chromium orthovanadate [P2/c] / r²SCAN+U / maximum local magnetic moment 2.34 Bohr magnetons / magnetic polarization J 0.00 T / energy of the lowest non-ferromagnetic order relative to the ferromagnetic state -4 meV per magnetic atom [experiment: CrVO4 (Cmcm): ordered moment 2.1 μB (for Cr, 4.2 K)]
Be3Ni [P63/mmc], no spin / r2SCAN meta-GGA / theoretical density 4.26 g/cm³ / cohesive energy 4.29 eV/atom / Fermi-level density of states 0.289 per eV per atom
PbCaF4 [P4/mmm] / r2SCAN meta-GGA / ΔHf -3.38 eV/atom
beta-UNiO4 / HSE06 hybrid DFT / lowering of the HSE06 energy gap when all spins are set parallel 0.05 eV / HSE06 band gap in the ferromagnetic state 3.22 eV
Sr4LiAsSe3 [P3m1] / r2SCAN meta-GGA / magnetization M 0.00 Bohr magnetons per atom
BaSrAl8Te14 [Pm] / DD-r²SCANH with spin-orbit coupling / calculated energy gap 2.49 eV
SnS4 [P1] / derived from the RPA on formation and cohesion (on PBEsol's orbitals) / E_form(RPA) normalised by the number of S atoms -0.35 eV
Sn7Au4Ru3Hf6 [R3] / r2SCAN meta-GGA / theoretical density 10.97 g/cm³ / E_hull (compound itself excluded from the hull) 63 meV/atom / cohesive energy 5.12 eV/atom / Fermi-level density of states 0.60 per eV per atom
Fe4Cu3LuO12 [Im-3] / r²SCAN+U / volume per atom 9.9 Å3/atom [experiment: volume 9.74 Å³/atom (300 K, diffraction)]
Rh3Hf3Sb2As [Imm2] / r2SCAN meta-GGA / theoretical density 10.82 g/cm³ / E_hull (compound itself excluded from the hull) 16 meV/atom / cohesive energy 5.86 eV/atom
PaRbSe3 [Pm-3m] / DFT (PBEsol) / theoretical density 5.68 g/cm³
InPtNb [P-62m] / r2SCAN meta-GGA / ΔHf -0.37 eV/atom
SrLaTaO5 [C2] / HSE06 hybrid DFT / calculated energy gap 5.29 eV
Mo2CaO7 [P-1] / r2SCAN meta-GGA / shear modulus G 12 GPa / modulus of elasticity 30 GPa
beryllium aluminum oxide [Fd-3m] / PBE0 / calculated minimum direct band gap 9.45 eV / theoretical density 3.72 g/cm³ [experiment: BeAl2O4 (Pnma): band gap 9.0 eV (approximate value); BeAl2O4 (olivine, Pnma): density 3.72 g/cm³ (298 K, X-ray)]
Ga6Cu2Co [Immm] / r2SCAN meta-GGA / volume per atom 15.4 Å3/atom
delafossite copper gallium oxide [R-3m] / HSE06 hybrid DFT / volume per atom 11.0 Å3/atom [experiment: volume 11.32 Å³/atom (diffraction)]
OsWHf [Cmcm] / r2SCAN meta-GGA / theoretical density 17.61 g/cm³ / E_hull (compound itself excluded from the hull) 159 meV/atom / cohesive energy 7.84 eV/atom / Fermi-level density of states 0.64 per eV per atom
TaHf2LuO8 [P1] / r²SCANh / ΔHf -3.64 eV/atom
SbBO3 [P21/c], no spin / r2SCAN meta-GGA / ΔHf -1.91 eV/atom
orthorhombic Cu2BaSe2 / r2SCAN meta-GGA / calculated energy gap 0.99 eV [experiment: band gap 1.63 eV (diffuse reflectance)]
Pb3CaS4 [Pm-3m] / r2SCAN meta-GGA / theoretical density 6.34 g/cm³ / E_hull (compound itself excluded from the hull) 14 meV/atom / cohesive energy 3.89 eV/atom
Cu2As [P4/nmm] / r2SCAN meta-GGA / magnetization M 0.00 Bohr magnetons per atom
Tl2LiBr3 [Cmcm] / r²SCAN+rVV10 / magnetization M 0.00 Bohr magnetons per atom
SnCaBa [Pnma] / HSE06 hybrid DFT / calculated minimum direct band gap 0.68 eV
chromium antimony trisulfide [Pnma] / r2SCAN meta-GGA / theoretical density 4.29 g/cm³ / E_hull (compound itself excluded from the hull) -19 meV/atom / cohesive energy 3.67 eV/atom
zirconium titanate [I41/a] / r2SCAN meta-GGA / magnetization M 0.00 Bohr magnetons per atom
RuNiKO4 [Pm] / r²SCAN+U / ΔHf -1.38 eV/atom
Rb2(OH)2·H2O [Imm2] / HSE06 hybrid DFT / calculated energy gap 5.63 eV
SnBiBr2 [P-3m1] / vdW-DF-cx / theoretical density 5.87 g/cm³ / E_hull (compound itself excluded from the hull) 60 meV/atom
K2LiYSb2 [P-4m2] / r2SCAN meta-GGA / magnetization M 0.00 Bohr magnetons per atom
LaRuGe3 [I4mm] / r2SCAN meta-GGA / compression modulus 105 GPa